Calculated properties

At the rev-vdW-DF2 level, Se(W)^{0} (next to 3 S and 3 Se) in W2SSe2Te [P3m1] (periodic cell with 24 atoms) shows a theoretical largest energy gap near the Fermi level of 0.348 eV. According to HSE, neutral scandium on the sodium site (site 2 of 2) in rhombohedral ScLiNa2Cl6 [No. 146] (40-atom cell) has a theoretical largest energy gap near the Fermi level of 3.525 eV, a theoretical electronic gap between occupied and empty levels of 0.000 eV, a net magnetic moment of the simulation cell (spin only) of 2 μ_B and a largest atomic spin magnetic moment of 0.479 μ_B. According to PBEsol0, B(Si) in CdSiN2 [I-42d] (1-in-8 replacement) (remark: doubtful: a hybrid seldom loses a moment, so this one has probably kept a false state from its start) has a theoretical largest energy gap near the Fermi level of 2.823 eV, a theoretical electronic gap between occupied and empty levels of 0.000 eV, a net magnetic moment of the simulation cell (spin only) of 0.000 μ_B and a largest atomic spin magnetic moment of 0.000 μ_B. At the HSE level, Ti substituting for Cu in chalcopyrite CuInS2 [I-42d] (10% Ti) (remark: doubtful) shows a theoretical largest energy gap near the Fermi level of 0.779 eV. Experiment gives undoped CuInS2 (chalcopyrite, I-42d) a band gap of 1.55 eV (single crystal, 4.2 K, photoluminescence). According to AM05, InGaZnO4 [R3m] has a theoretical largest energy gap near the Fermi level of 1.298 eV and a theoretical electronic gap between occupied and empty levels of 1.298 eV. As measured, InGaZnO4 (R-3m) has a band gap of 3.5 eV (single crystal). At the HSE level, Cd4Se3Te [P3m1] shows a theoretical largest energy gap near the Fermi level of 0.822 eV and a theoretical electronic gap between occupied and empty levels of 0.822 eV. According to HISS, Tl2InBiBr6 [R3] has a theoretical largest energy gap near the Fermi level of 2.288 eV and a theoretical electronic gap between occupied and empty levels of 2.288 eV. According to HSE, W(V) in NiVO4 [Imma] (1-in-6 replacement) has a theoretical largest energy gap near the Fermi level of 0.496 eV, a theoretical electronic gap between occupied and empty levels of 0.000 eV, a net magnetic moment of the simulation cell (spin only) of 7 μ_B and a largest atomic spin magnetic moment of 1.364 μ_B.